Simulation summary

We ran DFT-LDA on ordered BeBr$_{1.5}$I$_{0.5}$ (space group Cm) and found that its mean electron mass is 0.52 m_e.

When KN$_{3}$ (potassium azide) (space group R$\bar{3}$m) is calculated with r2SCAN meta-GGA, the volume is 20.3 Å³/atom. Experiment gives KN3 (I4/mcm) a volume of 16.62 Å³/atom (diffraction).

We ran SCAN+rVV10 on Ca2RhPt3 (space group R-3m) and found that its volume is 17.7 Å³/atom.

When MoRh$_{3}$Ga$_{2}$ (space group P4/mmm) is calculated with HSE06 hybrid DFT, the energy of formation is -0.68 eV/atom.

We ran r2SCAN meta-GGA on Ba$_{2}$LaTaO$_{6}$ (space group R$\bar{3}$) (under biaxial strain of +1.2% in the (10$\bar{1}$0) plane) (remark: without LO-TO splitting) and found that its top optical phonon is 776 cm-1.

When ordered CaZnS$_{1.5}$Se$_{0.5}$ (space group Pm) is calculated with r2SCAN+D4, the mean electronic relative permittivity is 4.766 and the long-wavelength refractive index (mean over directions) is 2.183.

We ran r2SCAN+D3(BJ) on ordered Ga$_{0.6}$Al$_{0.4}$P$_{0.6}$Sb$_{0.4}$ (space group Imm2) (remark: doubtful) and found that its mean electronic relative permittivity is 10.32 and its long-wavelength refractive index (mean over directions) is 3.212.

We ran rVV10 on W2Ti2S7Se (space group P3m1) and found that its volume is 19.5 Å³/atom.

When wolframite-type ScTaO4 (space group P2/c) (-1% uniaxial strain along [010]) is calculated with HSE06 hybrid DFT, the calculated band gap is 5.82 eV.

When Y$_{2}$SbTe (space group C2/m) is calculated with r2SCAN meta-GGA, the volume is 29.7 Å³/atom.

When KRhF6 (space group R-3) is calculated with PET-OMat-S (machine-learned potential) (remark: doubtful), the volume is 15.9 Å³/atom.

When TiNiGa (space group P$\bar{6}$2m) is calculated with AM05 (remark: doubtful: it includes the strain energy of another functional's geometry), the energy of formation is -0.60 eV/atom.

When PdNiAuSn (space group I$\bar{4}$m2) is calculated with HSEsol, the density of states within about 0.2 eV of the Fermi level is 0.362 states/eV per atom and the mean Fermi velocity is 9.737 10⁵ m/s.

When MnCoB (space group Ima2) is calculated with DFT-LDA, the volume is 8.4 Å³/atom.

When LiTlZrF$_{6}$ (space group P312) (under biaxial strain of -3% in the (0001) plane) is calculated with r2SCAN meta-GGA, the lattice constant a is 5.252 Å, the lattice constant c is 6.242 Å, the density is 4.639 g/cm³, the mean distance to the nearest neighbour is 2.089 Å, the shortest distance from F to its first shell of neighbours is 1.999 Å and the longest distance from F to its first shell of neighbours is 2.012 Å.

We ran GGA-PBEsol on IrPTe (space group Pca21) (remark: without LO-TO splitting) and found that its top optical phonon is 399 cm-1.